cubic perovskite MnCsCl3
functional: DFT (LDA)
maximum site-projected spin moment: 4.085 Bohr magnetons
magnetocrystalline anisotropy energy (MAE, easy axis positive): 0.000 meV per atom
magnetocrystalline anisotropy energy per unit volume (positive values favor an easy axis): 0.000 MJ/m³
orbital magnetic moment μ_L of the most magnetic species: 0.010 Bohr magnetons

beta-O, at 1.5 GPa
functional: TPSSh
maximum site-projected spin moment: 0.812 Bohr magnetons

AuUP2 (#139)
functional: HISS
remark: doubtful
maximum site-projected spin moment: 1.835 Bohr magnetons

NiCo2HfO6 (R3)
functional: AM05
maximum site-projected spin moment: 1.368 Bohr magnetons

TbNaSe2 (#166)
functional: DFT-PBEsol
maximum site-projected spin moment: 5.758 Bohr magnetons

Ru3TiBa4O12 (#166), at 5 GPa
functional: DFT-r2SCAN
maximum site-projected spin moment: 1.115 Bohr magnetons

Bi2HoO4Cl (#123)
functional: DFT-r2SCAN
maximum site-projected spin moment: 3.890 Bohr magnetons

CmSe2 (#225)
functional: HSE03
maximum site-projected spin moment: 6.702 Bohr magnetons

NpOSe (P4/nmm), +2.4% uniaxial strain along [100], other dimensions held
functional: DFT-HSE06
remark: doubtful: the cells may be in different spin or electronic states, so their differences needn't come from the stated change
maximum site-projected spin moment: 3.104 Bohr magnetons

GeCu2O4 (C2/c), -1.5% biaxial strain in the (110) plane, other dimensions held
functional: DFT-PBEsol
remark: doubtful: it relaxed to a cell whose proportions differ from the given one's by over 8%
maximum site-projected spin moment: 0.558 Bohr magnetons
ΔE vs. the undeformed cell: 4.142 meV per atom
average of the two in-plane principal stresses (tension taken as positive): -3.612 GPa
lab value: unstrained GeCu2O4 (I41/amd): ordered moment 0.89 μB (for Cu, 2 K, neutron powder diffraction)

VNbO4 (#26)
functional: HSEsol
maximum site-projected spin moment: 1.610 Bohr magnetons

VTiHf2O8 (#12)
functional: DFT-HSE06
maximum site-projected spin moment: 0.998 Bohr magnetons